Calculated properties

| Compound | Space group | System | Method | Result | experiment |
|---|---|---|---|---|---|
| Hf3TiN4 | C2/m | B substituting for N (site 1 of 5), 1 in 24 | r²SCAN | ΔE_sub 2.10 eV | - |
| TaNbW4 | P-3m1 | - | MACE-MPA-0 (machine-learned potential) | ΔH_f -0.07 eV atom⁻¹ | - |
| PdSeS | P3m1 | sheet, 2 layers | r2SCAN-L | calculated energy gap 0.00 eV | bulk PdSeS (alloy, Pbca): band gap 0.65 eV |
| Ti5TaC4Si2 | P-3m1, No. 164 | substitutional W impurity at the Ti site (site 1 of 3), 1/20 substitution | GGA-PBEsol | average DOS within approximately ±0.4 eV of the Fermi level 0.323 states/eV per atom | - |
| BaCF | C2/m, No. 12 | - | GGA-PBEsol | m_e* 0.95 m₀ | - |
| InGaAl4P2As4 | C2/m | - | HSE06 | calculated energy gap 0.00 eV | - |
| FeSc3Si3 | C2/m, No. 12 | substitutional Hf impurity at the Sc site (10-fold site), 1/18 substitution | r²SCAN | average DOS within approximately ±0.4 eV of the Fermi level 0.573 states/eV per atom | - |
| BiAuSr2 | P4/mmm, No. 123 | neutral missing Au atom, cell size N_atoms = 32 | HSE06 | average DOS within approximately ±0.4 eV of the Fermi level 0.270 states/eV per atom | - |